[PBE] PbGeTi2O6 (space group P4/mmm): theoretical band gap = 1.80 eV
[LDA] Mn-Fe-Al compound MnFe2Al (space group I4/mmm): net moment = 0.00 μB per atom [measured: MnFe2Al (Fm-3m): saturation moment per atom = 0.295 μB (spontaneous magnetisation)]